{"compound": "LaLuO8Ta2", "space_group": "P2", "system": "W_Ta (site 2 of 2), 1 in 4", "method": "MS0", "calculated largest spacing between adjacent energy levels near the Fermi level [eV]": 2.997, "calculated gap between the highest occupied and lowest unoccupied levels [eV]": 0.692}
{"compound": "Cs2PbCl6", "space_group": "P-3", "system": "neutral Cs vacancy, 27-atom cell", "method": "TM", "calculated largest spacing between adjacent energy levels near the Fermi level [eV]": 3.834, "calculated gap between the highest occupied and lowest unoccupied levels [eV]": 0.000}
{"compound": "Zn2TiO4", "space_group": "P4322", "system": "Sn substituting for Zn (6-fold site), 1 in 8", "method": "DFT-PBEsol", "remark": "doubtful: the moment doesn't fit the electron count, so bands are partly filled on this k-mesh", "calculated largest spacing between adjacent energy levels near the Fermi level [eV]": 2.377, "calculated gap between the highest occupied and lowest unoccupied levels [eV]": 0.000, "observed": "undoped Zn2TiO4 (cubic inverse spinel, Fd-3m): optical gap = 3.44 eV (direct Tauc plot, phase assigned within multiphase powder, diffuse reflectance Tauc plot)"}
{"compound": "pyrite-type MgO2", "system": "Pt_Mg, 12.5% Pt", "method": "TPSS", "remark": "doubtful: the cells may differ in a second way, such as a distortion that only some of them made, so their differences needn't come from the stated change", "calculated largest spacing between adjacent energy levels near the Fermi level [eV]": 1.038, "calculated gap between the highest occupied and lowest unoccupied levels [eV]": 0.935, "observed": "MgO2 (Pa-3): optical gap = 4.41 eV (nanostructure, UV-Vis absorption)"}